DFT results

| compound | space group | case | functional | remark | result | expt. |
|---|---|---|---|---|---|---|
| orthorhombic In2AlN2As | Imm2, No. 44 | - | r2SCAN | - | density of states within about 0.2 eV of the Fermi energy 0.018 states/eV per atom | - |
| trigonal Ag2PdSn | P3m1, No. 156 | external pressure of 8 GPa | PET-OMat-S (machine-learned potential) | - | volume 17.7 A^3/atom | - |
| W3S5Se | - | sheet, uniaxially strained by +1.5% along a shortest lattice vector | GFN1-xTB (tight binding) | - | strain-induced change in total energy 2.247 meV per atom; uniaxial membrane stress (negative in compression) 1.567 N/m | - |
| Ca2HfSnO6 | Amm2 | - | RPBE | - | calculated min. direct gap 3.144 eV | - |
| VRuO4 | Cmmm | - | r2SCAN | - | D(EF) 0.583 states/eV per atom | - |
| Fe9PtNi2 | P4/mmm | - | EAM (force field) | doubtful: it relaxed to a cell whose proportions differ from the given one's by over 8% | isotropic shear modulus μ (Hill approximation) 73.91 GPa; polycrystalline Young's modulus (Hill) 194.7 GPa; C11 316.0 GPa; C12 72.30 GPa; C13 152.3 GPa; C33 213.6 GPa | - |
| LaCrO3 | Pm-3m | - | r2SCAN | not the ground state | volume 11.7 A^3/atom | volume 11.86 Å³/atom (diffraction) |
| tetragonal PNbS4 | I-4, No. 82 | -2% isotropic strain within the (001) plane | PBEsol | - | strain component in the direction normal to (001) 2.072 % | - |
| WSiC2 | P3m1 | +1.5% biaxial strain in the (0001) plane | PBEsol | - | unit-cell parameter a 3.135 Å; c-axis lattice parameter 21.98 Å; density 8.378 g/cm^3; average nearest-neighbor distance 1.939 Å; smallest first-neighbour distance of tungsten 1.964 Å; largest W–ligand distance in the first coordination shell 2.111 Å | - |
| cubic SrTiO3 | Pm-3m | at 8 GPa | r2SCAN | - | volume 11.5 A^3/atom | SrTiO3 (Pm-3m) at ambient pressure: volume 11.91 Å³/atom (diffraction) |
| rhombohedral MgZnGe2O6 | R3, No. 146 | - | PBEsol | - | orientationally averaged effective hole mass (harmonic average) 2.268 m_e | - |
| tetragonal Sr2RuTiO6 | P4/mmm, No. 123 | +1.6% isotropic strain within the (001) plane | PBEsol | doubtful | magnetization M 0.06 μB per atom | - |